DFT results

[PET-OMat-S (machine-learned potential)] NaGeAs [R3m]: volume = 24 A^3/atom
[PBE0] M-yttrium tantalate [C2/c], +2% uniaxial strain along [100]: volume = 12 A^3/atom; vs expt.: unstrained YTaO4 (P2/c): volume 12.22 Å³/atom (diffraction)
[rev-vdW-DF2] ordered In0.5Al0.5P0.25As0.75 [P-4m2], -1% biaxial strain in the (110) plane: volume = 25 A^3/atom
[r²SCAN+D3(BJ)] SiCl3 [R-3], at 4 GPa: volume = 23 A^3/atom
[r²SCAN+rVV10] WZr2S3Se3 [P3m1]: volume = 22 A^3/atom
[PET-OMAD-S (machine-learned potential)] InGa4N4Sb [R3m]: volume = 15 A^3/atom
[HSE06 hybrid DFT] NiAs-type niobium monosulfide, started as NiAs type: volume = 15 A^3/atom; vs expt.: volume 15.42 Å³/atom (diffraction)
[PBEsol+D3(BJ)] Sr2ZnO2I2 [C2/m]: volume = 23 A^3/atom
[PET-OMat-S+D3(BJ) (machine-learned potential)] CoGa2Se4 [I-42m], -1.5% biaxial strain in the (001) plane: volume = 23 A^3/atom
[vdW-DF-cx] PtS2Cl2 [C2/m], +1.6% uniaxial strain along [010]: volume = 21 A^3/atom
[MS2] ordered Sn0.25Si0.75 [Cmcm]: volume = 23 A^3/atom
[DFT-LDA] NbRuNiCu [Pmmm]: volume = 13 A^3/atom
[HSE06 hybrid DFT] AgPbCl3 [Pm]: volume = 34 A^3/atom
[DFT (PBEsol)] Cs2LaBiS4 [P2/m]: volume = 31 A^3/atom
[r2SCAN meta-GGA] CaAl2S4 [I422]: volume = 22 A^3/atom
[r2SCAN meta-GGA] Li3MoO3F3 [R3]: volume = 10 A^3/atom
[PBEsol0] Mg2CdZn2S5 [R3m]: volume = 21 A^3/atom
[r²SCAN+SOC] Cu2Ga2STe3 [C2]: volume = 25 A^3/atom
[BLYP] Li2CuBi [F-43m]: volume = 18 A^3/atom
[HSE06 hybrid DFT] Al3AsTe2 [C2/m]: volume = 22 A^3/atom
[DFT (PBEsol)] PdIn6 [P4/mmm]: volume = 24 A^3/atom
[r2SCAN meta-GGA] Sr4NiPtCu2P4 [Imm2], -2% biaxial strain in the (001) plane: volume = 20 A^3/atom
[DFT-LDA] CaMgBiI [R-3m]: volume = 32 A^3/atom
[r2SCAN meta-GGA] MgHfN2 [R-3m]: volume = 11 A^3/atom
[DFT (PBEsol)] La2Sc2Ge2N [I4/mmm]: volume = 21 A^3/atom
[HSE06 hybrid DFT] AuCrO2 [Cmcm]: volume = 12 A^3/atom
[MACE-MPA-0 (machine-learned potential)] In2CuGa3O6 [C2/m], -3% biaxial strain in the (001) plane: volume = 12 A^3/atom
[DFT-LDA] InAl5P4As2 [P3m1]: volume = 22 A^3/atom
[HSE06 hybrid DFT] IrNiCuAl3 [P4mm]: volume = 13 A^3/atom
[BEEF-vdW] Hf2Zr2VMoNi2 [I4mm] (remark: doubtful): volume = 17 A^3/atom
[r2SCAN meta-GGA] ScTaB4 [Immm]: volume = 9 A^3/atom
[r2SCAN meta-GGA] YAg4Ga [F-43m]: volume = 19 A^3/atom